Computed values

Q: What does CAM-B3LYP give for C10H14MgN4O8 (P-1) (+0.75% biaxial strain in the (001) plane)?
A: The theoretical smallest direct gap is 8.087 eV.

Q: What does hybrid DFT (HSE06) give for tetragonal TaIr$_2$In (P4/mmm) (constrained to the TaCo$_2$In lattice)?
A: The theoretical electronic band gap is 0.00 eV.

Task: estimate the mBEEF result for rhombohedral PdNi$_2$Si$_4$ (R$\bar{3}$m).
Answer: D(E) averaged from about 0.2 eV below to about 0.2 eV above E$_F$ 0.262 states/eV per atom

Q: What does DFT (r2SCAN) give for tetragonal CuAl$_8$ (I4/mmm) (+2% isotropic strain within the (001) plane)?
A: The V/N is 15.8 Å³ per atom.

Task: estimate the DFT-PBEsol result for RbCrSe2 (C2/c).
Answer: mean Cr-site bond distance (CN = 4) 2.313 Å

Task: estimate the r²SCAN+rVV10 result for monoclinic W$_3$Se$_4$STe (Cm).
Answer: theoretical electronic band gap 1.04 eV

Task: estimate the DFT-PBEsol result for orthorhombic CaPd$_3$Ge (Imma).
Answer: bulk modulus B$_0$ 100 GPa

Q: What does DFT (r2SCAN) give for HfZr2SiO8 (Immm)?
A: The formation energy per atom is -3.45 eV atom⁻¹.

Q: What does PET-OMat-S (machine-learned potential) give for trigonal Ga$_3$PBiSb (P3m1)?
A: The G$_H$ is 25.73 GPa, the VRH Young's modulus is 64.97 GPa, the elastic constant C$_{11}$ is 82.05 GPa, the elastic constant C$_{12}$ is 30.02 GPa, the elastic constant C$_{13}$ is 22.91 GPa and the elastic constant C$_{33}$ is 95.29 GPa.

Task: estimate the DFT-PBEsol result for hexagonal CrSi$_2$ (uniaxially strained by -1% along [0001]) (remark: without LO-TO splitting).
Answer: highest Γ-point phonon frequency 491 1/cm
In the lab, CrSi2 (P6222) shows a highest zone-centre phonon of 456 cm⁻¹ (the highest Raman-active mode, at 295 K, by Raman spectroscopy, on a single crystal).

Q: What does evGW@r²SCAN give for ZrSnPt2Se8 (P1) (+2% biaxial strain in the (001) plane)?
A: The theoretical smallest direct gap is 1.710 eV.

Task: estimate the DFT-PBEsol result for rhombohedral Lu$_4$AuCu$_2$Ga (R$\bar{3}$m).
Answer: V/N 19.7 Å³ per atom

Q: What does DFT (r2SCAN) give for HfCo2NiSi5 (P3m1) (+1.6% uniaxial strain along [0001])?
A: The average lateral strain is -0.494 %.

Task: estimate the DFT (r2SCAN) result for Cu4Al2InBS8 (C2) (-0.5% biaxial strain in the (001) plane).
Answer: V/N 17.8 Å³ per atom

Task: estimate the DFT (r2SCAN) result for Mo2TaV3C4 (P-3m1).
Answer: theoretical density 8.315 g cm⁻³, mean NN distance 2.073 Å, a-axis length 3.039 Å, length of lattice vector c 14.33 Å and mean Mo-site bond distance (CN = 3) 2.086 Å

Task: estimate the DFT (r2SCAN) result for tetragonal HfGeS$_4$ (I4$_1$/a).
Answer: hole effective mass (harmonic mean over directions) 0.631 m0

Q: What does DFT-PBEsol give for hexagonal V$_3$AlN$_2$ (P6$_3$/mmc)?
A: The elastic constant C$_{33}$ is 403.4 GPa, the elastic constant C$_{44}$ is 142.5 GPa, the Poisson's ratio (Voigt–Reuss–Hill average) is 0.247, the longitudinal sound velocity v$_l$ (polycrystalline) is 8.587 km/s, the polycrystalline transverse sound velocity is 4.977 km/s and the Debye temperature from elastic constants is 751.6 K.

Task: estimate the r²SCAN+D3(BJ) result for monoclinic Si$_2$HCl$_5$ (P2$_1$/c).
Answer: a-axis length 7.173 Å, unit-cell parameter b 12.42 Å, length of lattice vector c 9.821 Å, theoretical density 1.863 g cm⁻³, mean NN distance 1.898 Å and conventional-cell β 107.1 degrees

Task: estimate the hybrid DFT (HSE06) result for monoclinic CaTiBr$_5$ (C2/c) (remark: doubtful).
Answer: conduction-band effective mass 3.00 m0

Q: What does GFN1-xTB (tight binding) give for trigonal SnZr$_3$S$_4$Se$_4$ (P3m1) (remark: doubtful: it relaxed to a cell whose proportions differ from the given one's by over 8%)?
A: The G$_H$ is 15.19 GPa, the VRH Young's modulus is 41.00 GPa, the elastic constant C$_{11}$ is 96.54 GPa, the elastic constant C$_{12}$ is 32.56 GPa and the elastic constant C$_{13}$ is 27.07 GPa.

Q: What does DFT-PBEsol give for rhombohedral In$_2$Al$_3$N$_3$P$_2$ (R3m)?
A: The reflectivity at 589 nm is 22.30 %, the refractive index n (λ = 589 nm) is 2.772, the k at 589 nm is 0.206, the refractive index n (λ = 193 nm) is 2.002 and the k at 193 nm is 2.251.

Q: What does hybrid DFT (HSE06) give for cubic LiAg$_3$ (Pm$\bar{3}$m) (constrained to the PtAg$_3$ lattice)?
A: The theoretical electronic band gap is 0.00 eV.

Q: What does hybrid DFT (HSE06) give for tetragonal CaSn$_2$S$_3$ (I4/mmm)?
A: The theoretical electronic band gap is 0.58 eV.

Q: What does DFT-PBEsol give for orthorhombic MnPd$_3$Ni$_4$ (Immm)?
A: The formation energy per atom is -0.03 eV atom⁻¹.

Q: What does HSE06+D3 give for triclinic C$_{14}$H$_{14}$N$_4$O$_4$ (P$\bar{1}$) ((100)-plane biaxial strain: +4.5%, cell clamped out of plane)?
A: The theoretical electronic band gap is 3.22 eV.

Task: estimate the DFT-PBEsol result for tetragonal InAl$_4$PSb$_4$ (I$\bar{4}$).
Answer: V/N 28.1 Å³ per atom

Task: estimate the DFT-PBEsol result for NbNi2Al3 (P4/mmm).
Answer: bulk modulus B$_0$ 166 GPa

Task: estimate the PET-MAD-S 1.6 (machine-learned potential) result for orthorhombic Pt$_2$Al (Pnma) (-2.4% isotropic strain within the (010) plane).
Answer: energy relative to the unstrained structure 13.08 meV atom⁻¹ and average in-plane stress (tensile positive) -6.377 GPa

Q: What does DFT (r2SCAN) give for tetragonal Pb$_4$CdTe$_5$ (I4/mmm)?
A: The E$_{onset}$ (α = 10 μm⁻¹) is 1.444 eV, the reflectivity at 589 nm is 61.22 %, the refractive index n (λ = 589 nm) is 5.271, the k at 589 nm is 3.878, the refractive index n (λ = 193 nm) is 1.334 and the k at 193 nm is 1.398.

Task: estimate the rVV10 result for triclinic C$_{16}$H$_4$Cl$_4$N$_4$ (P$\bar{1}$) (-0.5% isotropic strain within the (010) plane).
Answer: conduction-band effective mass 3.67 m0

Task: estimate the r²SCAN+D3(BJ) result for monoclinic GaP$_5$ (Cc) (P = 6 GPa).
Answer: theoretical electronic band gap 0.00 eV

Task: estimate the EAM (force field) result for tetragonal ZrTi$_7$Au$_2$Ag$_2$ (I4mm) (+0.75% isotropic strain within the (001) plane) (remark: doubtful: it relaxed to a cell whose proportions differ from the given one's by over 8%).
Answer: energy relative to the unstrained structure 0.410 meV atom⁻¹ and average in-plane stress (tensile positive) 0.456 GPa